Calculated properties

crystal; symmetry; system; theory; remark; atomic volume [Å^3/atom]; measured
P4 Si3; P63/m, #176; -; DFT-PBEsol; -; 21.2; -
MgZnSe2; Cm; -2.4% uniaxial strain along [001]; DFT-PBE; -; 25.6; -
O2 Si1; P6322, #182; -; DFT-PBEsol; -; 15.9; O2 Si1 (P3221): volume = 12.56 Å³/atom (298 K, diffraction)
diamond cubic Si; -; -; DFT-PBE; -; 20.5; volume = 20.02 Å³/atom (298 K, diffraction)
ordered Hf0.5Zr0.5O2; I-4m2, #119; -; PBE+U; -; 14.5; -
Fe1 Ge3 S1 Se1 Te2; Pm, #6; -; DFT-PBE; not the ground state; 25.1; -
Ta-W compound TaW3; Pm-3n, #223; +2% biaxial strain parallel to (110); EAM (force field); -; 17.1; -
cubic AlAs; -; -; DFT (LDA); -; 22.5; volume = 22.67 Å³/atom (diffraction)